{"compound": "rhombohedral FeNiHf2O6", "space_group": "R3", "system": "+1.5% biaxial strain in the (0001) plane", "method": "SevenNet-0 (machine-learned potential)", "volume [Å³ per atom]": 12.0}
{"compound": "rhombohedral lithium osmate (LiOsO3)", "space_group": "R-3c", "system": "-1.5% biaxial strain in the (10-10) plane", "method": "PBEsol", "volume [Å³ per atom]": 9.6}
{"compound": "spinel CdAl2O4", "space_group": "Fd-3m", "method": "MACE-MPA-0+D3(BJ) (machine-learned potential)", "volume [Å³ per atom]": 10.6}
{"compound": "monoclinic In2NP", "space_group": "Cm", "method": "PBEsol+D3", "volume [Å³ per atom]": 20.1}
{"compound": "orthorhombic TaW2Ti", "space_group": "Pmmm", "method": "PET-MAD-S 1.6 (machine-learned potential)", "volume [Å³ per atom]": 16.5}
{"compound": "rhombohedral Cu3Al2S6", "space_group": "R3", "method": "PBEsol", "volume [Å³ per atom]": 18.7}
{"compound": "NiAs-type manganese monoselenide", "system": "+3% biaxial strain in the (0001) plane", "experimental value": "unstrained MnSe (P63mc): volume 24.70 Å³/atom (diffraction)", "method": "PBE+U", "volume [Å³ per atom]": 22.0}
{"compound": "hexagonal diamond Si", "space_group": "P63/mmc", "experimental value": "Si (Fd-3m): volume 20.02 Å³/atom (diffraction)", "method": "rSCAN", "volume [Å³ per atom]": 20.1}
{"compound": "hexagonal Nd6Hf3Cr4Ni", "space_group": "P63/mmc", "method": "PBE", "volume [Å³ per atom]": 23.2}
{"compound": "tetragonal PbTiO2S", "space_group": "P4/mmm", "method": "PBE", "volume [Å³ per atom]": 15.7}
{"compound": "orthorhombic Mn2Fe3Pt4Ni3", "space_group": "Amm2", "system": "+1.5% uniaxial strain along [001]", "method": "MACE-MPA-0 (machine-learned potential)", "volume [Å³ per atom]": 13.4}
{"compound": "rhombohedral barium metatitanate", "system": "-1.5% uniaxial strain along [0001]", "experimental value": "unstrained BaTiO3 (R3m): volume 12.84 Å³/atom (diffraction)", "method": "RPBE", "volume [Å³ per atom]": 13.8}
{"compound": "MgCrO4", "space_group": "Cmcm", "system": "-1% uniaxial strain along [001]", "experimental value": "unstrained MgCrO4 (Cmcm): volume 11.78 Å³/atom (diffraction)", "method": "PBEsol", "volume [Å³ per atom]": 12.0}
{"compound": "hcp Ru", "space_group": "P63/mmc", "experimental value": "volume 13.57 Å³/atom (diffraction)", "method": "PBE", "volume [Å³ per atom]": 13.7}
{"compound": "tetragonal BiInN2", "space_group": "P4/mmm", "method": "PET-MAD-S 1.6 (machine-learned potential)", "volume [Å³ per atom]": 14.7}
{"compound": "tetragonal Hf5WN6", "space_group": "P4/mmm", "method": "MACE-MPA-0 (machine-learned potential)", "volume [Å³ per atom]": 11.4}
{"compound": "Ta7WCN5", "space_group": "Amm2", "method": "SevenNet-l3i5 (machine-learned potential)", "volume [Å³ per atom]": 12.0}
{"compound": "B2 ruthenium monoaluminide", "space_group": "Pm-3m", "experimental value": "volume 13.39 Å³/atom (diffraction)", "method": "rev-vdW-DF2", "volume [Å³ per atom]": 13.5}
{"compound": "orthorhombic titanium monosilicide (TiSi)", "space_group": "Cmmm", "method": "PBE", "volume [Å³ per atom]": 14.6}
{"compound": "monoclinic Ga2AlAs3", "space_group": "Cm", "method": "GFN1-xTB (tight binding)", "volume [Å³ per atom]": 23.2}
{"compound": "ZnTe", "space_group": "F-43m", "system": "-1% biaxial strain in the (001) plane", "experimental value": "unstrained ZnTe (F-43m): volume 28.22 Å³/atom (diffraction)", "method": "Stillinger-Weber (force field)", "volume [Å³ per atom]": 28.1}
{"compound": "tetragonal TiMoC", "space_group": "I-4m2", "system": "-0.5% biaxial strain in the (001) plane", "method": "PBE", "volume [Å³ per atom]": 12.9}
{"compound": "trigonal LiBSe2", "space_group": "P3m1", "system": "+1.5% biaxial strain in the (0001) plane", "method": "revPBE+D3(BJ)", "volume [Å³ per atom]": 17.7}
{"compound": "In3Ag5O4", "space_group": "Cm", "system": "at 5 GPa", "method": "PBEsol", "volume [Å³ per atom]": 17.1}
{"compound": "orthorhombic Ti2SnO6", "space_group": "C222", "method": "PBEsol", "volume [Å³ per atom]": 20.8}
{"compound": "BaBrI", "space_group": "F-43m", "method": "PBEsol", "volume [Å³ per atom]": 41.7}
{"compound": "trigonal PbC5", "space_group": "P3m1", "method": "PBEsol", "volume [Å³ per atom]": 9.5}
{"compound": "trigonal ordered In0.5Al0.5N", "space_group": "P3m1", "system": "-0.75% uniaxial strain along [0001]", "method": "CHGNet 0.3.0+D3(BJ) (machine-learned potential)", "volume [Å³ per atom]": 13.0}
{"compound": "tetragonal ordered BaZr0.5Ti0.5O3", "space_group": "P4mm", "system": "started as Cm", "method": "PET-OMAD-S (machine-learned potential)", "volume [Å³ per atom]": 13.7}
{"compound": "MgZn7S6Se2", "space_group": "P3m1", "method": "PET-OMat-S (machine-learned potential)", "volume [Å³ per atom]": 21.4}
{"compound": "AgO", "space_group": "P42/mmc", "system": "+0.8% biaxial strain in the (001) plane", "experimental value": "unstrained AgO (C2/c): volume 13.31 Å³/atom (diffraction)", "method": "PBEsol", "volume [Å³ per atom]": 14.4}
{"compound": "monoclinic Pt3Pd5Ge8", "space_group": "Pm", "system": "+0.5% biaxial strain in the (100) plane", "method": "PBE", "volume [Å³ per atom]": 16.8}